Q: What does rev-vdW-DF2 give for Hg2ZnSeTe2 [Imm2, No. 44] (under 3 GPa pressure)?
A: The V/N is 30 Å³ per atom.

Task: estimate the HSE03 result for Cu2CaGeTe4 [I-42m, No. 121] (-2.4% (100) biaxial strain, out-of-plane dimension fixed).
Answer: calculated minimum direct energy gap 1.602 eV, strain energy per atom 9.968 meV per atom and direction-averaged in-plane stress σ_ip (positive for tension) -2.270 GPa

Q: What does PBEsol give for YInAl2N4 [I-4] (remark: doubtful)?
A: The m_h* (harmonic average over directions) is 1.341 mₑ.

Q: What does PBEsol give for TiNiZnIn [F-43m]?
A: The formation energy from the elements is -0.2 eV/atom.

Q: What does r²SCAN+D3(BJ) give for HfTi4S4Se6 [P3m1, No. 156] (uniaxial strain ∥ [1-100]: -2.4%)?
A: The DOS near E_F (about ±0.4 eV) is 0.279 states/eV per atom, the strain energy per atom is 4.877 meV per atom and the uniaxial normal stress (compression negative) is -3.008 GPa.

Q: What does r²SCAN give for Si2Te5 [C2/m, No. 12]?
A: The DOS near E_F (about ±0.2 eV) is 0.223 states/eV per atom.

Q: What does HSE06 give for A15 V3Ir?
A: The calculated band-gap energy is 0.0 eV.
Measurements on it find a band gap of 0 eV (A15, a metal, no gap).

Q: What does HSE03 give for MnP-type palladium monosilicide (under biaxial strain of -3.6% in the (100) plane)?
A: The V/N is 14 Å³ per atom.
Experimentally, unstrained PdSi (Pnma) has a volume of 14.51 Å³/atom (diffraction).